{"formula": "Mn5 Pt2 Re1", "sg": "P4/mmm", "case": "+1.5% (001) biaxial strain", "xc": "DFT-LDA", "density of states within about 0.2 eV of the Fermi energy [states/eV per atom]": 0.832, "spin polarization near the Fermi level [%]": -8.93, "largest on-site spin moment [μB]": 2.937}
{"formula": "Ge2 Si1 Sn3", "sg": "Cm", "xc": "vdW-DF-cx", "density of states within about 0.2 eV of the Fermi energy [states/eV per atom]": 0.072}
{"formula": "Pd1 Ru1 Si4 Ti2", "sg": "Pm", "case": "P = 3 GPa", "xc": "DFT (PBEsol)", "density of states within about 0.2 eV of the Fermi energy [states/eV per atom]": 0.648}
{"formula": "B2 Ga1 Sb3", "sg": "P3m1", "xc": "revPBE+D3(BJ)", "density of states within about 0.2 eV of the Fermi energy [states/eV per atom]": 0.105}
{"formula": "SrPdZnGe2", "sg": "I-4m2", "xc": "SCAN", "density of states within about 0.2 eV of the Fermi energy [states/eV per atom]": 0.333}
{"formula": "Pd1 Pt1 Si1 Sn1", "sg": "Pmc2_1", "xc": "RPBE", "density of states within about 0.2 eV of the Fermi energy [states/eV per atom]": 0.286}
{"formula": "Ni", "sg": "Im-3m", "measured": "Ni (Fm-3m): ordered moment 0.62 μB (for Ni, neutron scattering)", "xc": "DFT (PBE)", "density of states within about 0.2 eV of the Fermi energy [states/eV per atom]": 1.689, "average electron speed at the Fermi level [10⁵ m/s]": 2.625, "spin polarization near the Fermi level [%]": -68.00, "largest on-site spin moment [μB]": 0.603}
{"formula": "Ca1 Pb2", "sg": "P6_3/mmc", "case": "-3% (0001) biaxial strain", "xc": "revPBE", "density of states within about 0.2 eV of the Fermi energy [states/eV per atom]": 0.400, "strain energy Es [meV per atom]": 12.66, "⟨σ∥⟩ (tension positive) [GPa]": -1.070}
{"formula": "AuCu3-type ScIn3", "sg": "Pm-3m", "case": "-3.6% uniaxial strain along [111]", "xc": "DFT (PBEsol)", "density of states within about 0.2 eV of the Fermi energy [states/eV per atom]": 0.485, "applied uniaxial stress (σ > 0 for tension) [GPa]": -3.217}
{"formula": "cubic antiperovskite MgCNi3", "case": "uniaxial [001] strain of +0.8%", "xc": "LAK", "density of states within about 0.2 eV of the Fermi energy [states/eV per atom]": 0.876}
{"formula": "Mo3 N4 Ti1", "sg": "P-3m1", "xc": "RPBE", "density of states within about 0.2 eV of the Fermi energy [states/eV per atom]": 0.404}
{"formula": "Cs2 Cu1 F6", "sg": "Fm-3m", "xc": "DFT (PBEsol)", "density of states within about 0.2 eV of the Fermi energy [states/eV per atom]": 0.595, "spin polarization near the Fermi level [%]": 99.94, "largest on-site spin moment [μB]": 0.464}
{"formula": "F1 Ni1 V1", "sg": "R3m", "case": "-2.25% (0001) biaxial strain", "xc": "DFT (PBEsol)", "density of states within about 0.2 eV of the Fermi energy [states/eV per atom]": 0.848, "average electron speed at the Fermi level [10⁵ m/s]": 2.956, "strain energy Es [meV per atom]": 11.89, "⟨σ∥⟩ (tension positive) [GPa]": -8.949}
{"formula": "orthorhombic nickel germanide", "sg": "Pnma", "case": "-2.4% (001) biaxial strain", "xc": "DFT (PBEsol)", "density of states within about 0.2 eV of the Fermi energy [states/eV per atom]": 0.340, "strain energy Es [meV per atom]": 10.41, "⟨σ∥⟩ (tension positive) [GPa]": -5.574}
{"formula": "Re1 S4 V1", "sg": "P-6m2", "xc": "PBE+D3(BJ)", "density of states within about 0.2 eV of the Fermi energy [states/eV per atom]": 0.895}
{"formula": "NbWN2Cl2", "sg": "Cm", "case": "+2.4% biaxial strain in the (100) plane", "xc": "vdW-DF-C09", "density of states within about 0.2 eV of the Fermi energy [states/eV per atom]": 0.285, "strain energy Es [meV per atom]": 19.62, "⟨σ∥⟩ (tension positive) [GPa]": 8.432}